1. Hf2V2S3Se5, sheet: r2SCAN magnetic moment 0.19 μ_B/atom
2. MnP, (001) film, about 9 Å thick: RPBE density of states N(E) averaged over approximately EF ± 0.2 eV 0.616 states/eV per atom, spin polarisation in the vicinity of the Fermi level -40.72 %, maximum atom-resolved spin moment 2.442 μ_B
3. CuHfInO4 [Imma]: MACE-MPA-0 (machine-learned potential) (remark: doubtful: the cells may differ in a second way, such as a distortion that only some of them made, so their differences needn't come from the stated change) bulk modulus 127 GPa
4. AuCuSn2, (10-10) film, about 8 Å thick: PBE workfunction 4.20 eV
5. Co2Fe3Ni (010) [Cmmm], 17.5 Å slab: r2SCAN+rVV10 (remark: doubtful: it includes the strain energy of another functional's geometry) γ_surf 2.87 J m-2
6. HfZrO4, (001) film, about 8 Å thick ({101} on the underlying tetragonal axes): RPBE calculated direct band gap 3.351 eV
7. antifluorite Li2O (111), 7.9 Å slab: PBEsol (remark: doubtful: it includes the strain energy of another functional's geometry) γ_surf 0.60 J m-2
8. tetragonal O3SrTi [I4/mcm]: rigid-ion Morse (force field) (remark: doubtful) average volume per atom 12.1 Å³/atom; vs expt.: volume = 11.84 Å³/atom (diffraction)
9. CHfMoN [P3], W_Mo (6-fold site), 1 in every 9 substituted: PBEsol substitution energy -0.06 eV
10. ordered Hf0.5Zr0.5Ge0.5Si0.5O4 [I-4]: PBEsol (remark: doubtful) direction-averaged hole mass mh (harmonic mean) 1.499 m₀
11. ordered Al0.5Ga1.5O3 [R3]: PBEsol average volume per atom 9.4 Å³/atom
12. ordered Ge1.5Si1.5N4 [Pm], neutral V_Ge (site 1 of 3), 28 atoms per supercell: PBE+D3(BJ) net spin magnetization integrated over the cell 4 μ_B, maximum atom-resolved spin moment 0.340 μ_B
13. GeMoSi [I4mm]: PBE bulk modulus 181 GPa
14. CHfNZr [R3m], Pb_Hf, 1 in every 7 substituted: PET-OMat-S (machine-learned potential) substitution energy 7.28 eV
15. ordered HfSn0.5Si0.25Ge0.25O4 [Pmmm]: SevenNet-0+D3(BJ) (machine-learned potential) isotropic aggregate VS 3.476 km s⁻¹, elastic Debye temperature θD 512.2 K
16. wurtzite SZn (11-20) [P63mc], 7.7 Å slab: HSE06@PBE ionization potential 7.05 eV; vs expt.: SZn (phase not stated): ionisation energy = 7.5 eV (photothreshold)
17. AlInO3 [R3m]: MACE-MPA-0 (machine-learned potential) average volume per atom 11.2 Å³/atom
18. ordered Ga0.5Al0.5N (11-20) [P3m1], 7.9 Å slab: HSE06@PBE ionization potential 6.56 eV
19. TaAl3, (100) film, about 8 Å thick: PBEsol density of states N(E) averaged over approximately EF ± 0.2 eV 0.523 states/eV per atom
20. Cd2LaNaP4Zn2 [Pm]: LDA (remark: doubtful: it includes the strain energy of another functional's geometry) enthalpy of mixing ΔH_mix from the P2/m end members NaLaCd4P4 and NaLaZn4P4 46.20 meV per atom
21. GeSb2Se4 [R3m]: HSEsol calculated direct band gap 0.393 eV
22. CrMoS2Se2 [P3m1]: rev-vdW-DF2 lattice parameter a 3.183 Å, lattice parameter c 12.63 Å
23. ordered Ge0.25Si0.75O2 [P2/m]: r2SCAN calculated bandgap 4.30 eV
24. rock-salt NZr (001) [Fm-3m], 15.9 Å slab: optB88-vdW density of states N(E) averaged over approximately EF ± 0.2 eV 0.345 states/eV per atom